When Ta2WN3 (space group No. 189) is calculated with r2SCAN, the ΔEf is -1.00 eV per atom.
Experimentally, CaZn5 (P6/mmm) has a formation enthalpy of -33 kcal/mol (hexagonal, 298 K). When CaZn5 (space group No. 191) is calculated with PBEsol, the ΔEf is -0.23 eV per atom.
We ran vdW-DF-cx on MgIn2GeN4 (space group No. 82) and found that its ΔEf is -0.47 eV per atom.
We ran r2SCAN on VAlN2 (space group No. 115) (remark: doubtful: it includes the strain energy of another functional's geometry) and found that its ΔEf is -1.18 eV per atom.
When NaAs3 (space group No. 166) is calculated with PBEsol, the ΔEf is 0.37 eV per atom.
When TiRu2Cu (space group No. 123) is calculated with PBEsol, the ΔEf is -0.17 eV per atom.
We ran PET-OMAD-S (machine-learned potential) on LiYTe2 (space group No. 166) and found that its ΔEf is -1.32 eV per atom.
When CdSe (P63mc) is measured, the formation enthalpy is -136.4 kJ/mol (α, 298.15 K, emf). We ran MS2 on wurtzite CdSe (space group No. 186) (remark: doubtful: it includes the strain energy of another functional's geometry) and found that its ΔEf is -0.58 eV per atom.
We ran PBEsol on B3NP2 (space group Imm2) and found that its ΔEf is -0.43 eV per atom.
When CdHgSeTe (space group No. 160) is calculated with PBEsol, the ΔEf is -0.31 eV per atom.
When AuCu3-type ScGa3 is calculated with PBE, the ΔEf is -0.50 eV per atom.
When CdPb2S2Se (space group No. 139) is calculated with LDA (remark: doubtful: it includes the strain energy of another functional's geometry), the ΔEf is -0.53 eV per atom.
When Rb2PdF6 (space group No. 225) is calculated with r2SCAN+rVV10 (remark: doubtful: it includes the strain energy of another functional's geometry), the ΔEf is -2.38 eV per atom.
We ran r2SCAN+D4 on LiCdPS4 (space group No. 82) (remark: doubtful: it includes the strain energy of another functional's geometry) and found that its ΔEf is -0.80 eV per atom.
When TiMoC (space group No. 160) is calculated with MACE-MPA-0 (machine-learned potential), the ΔEf is -0.46 eV per atom.
When PtAgCu2 (space group No. 119) is calculated with PBEsol, the ΔEf is 0.01 eV per atom.
Experiment gives AuSn2 (ε, Pbca) a formation enthalpy of -42.43 kJ/mol (273 K). When AuSn2 (space group Fm-3m) is calculated with r2SCAN, the ΔEf is -0.03 eV per atom.
When Li2PtCl6 (space group Fm-3m) is calculated with WC, the ΔEf is -1.07 eV per atom.
We ran PBEsol on TaNbN2 (space group No. 187) (periodic 1/1 multilayer) and found that its ΔEf is -1.33 eV per atom.
We ran r2SCAN on TaTiSi (space group No. 156) and found that its ΔEf is -0.05 eV per atom.
We ran MS2 on MgZnSe2 (space group No. 156) (remark: doubtful: it includes the strain energy of another functional's geometry) and found that its ΔEf is -0.99 eV per atom.
We ran LDA on In4P3Bi (space group P-43m) and found that its ΔEf is -0.08 eV per atom.
Experiment gives LuS (Fm-3m) a formation enthalpy of -2.159 eV/atom (powder, 298 K, Knudsen effusion mass spectrometry with Gibbs-Duhem integration). When rock-salt LuS (space group Fm-3m) is calculated with r2SCAN, the ΔEf is -2.10 eV per atom.
We ran PBEsol on NbAl (space group No. 141) and found that its ΔEf is -0.24 eV per atom.
When AuPd2In (space group No. 164) is calculated with LAK (remark: doubtful: it includes the strain energy of another functional's geometry), the ΔEf is -0.16 eV per atom.
When Hf2CO (space group No. 160) is calculated with PBEsol, the ΔEf is -1.38 eV per atom.
We ran WC on AgCuSn2 (space group No. 164) and found that its ΔEf is -0.04 eV per atom.
When ZrRuCoSi2 (space group I-4m2) is calculated with r2SCAN, the ΔEf is -0.78 eV per atom.
When CdMgS2 (space group No. 160) is calculated with PBEsol, the ΔEf is -1.02 eV per atom.
We ran PBEsol on AlInSe2 (space group I4/mcm) and found that its ΔEf is -0.20 eV per atom.
We ran r2SCAN on HfZrGeSi (space group P4/mmm) and found that its ΔEf is -0.72 eV per atom.
When VSe (space group No. 194) is calculated with SevenNet-0 (machine-learned potential) (remark: not the ground state), the ΔEf is -0.51 eV per atom.